Simulation summary

formula; symmetry; theory; calculated band gap [eV]; experiment
Ba2IrO4; I4/mmm, #139; HSE06; 0.0; Ba2IrO4 (I4/mmm): band gap = 0.11 eV (film, 295 K, optical absorption edge)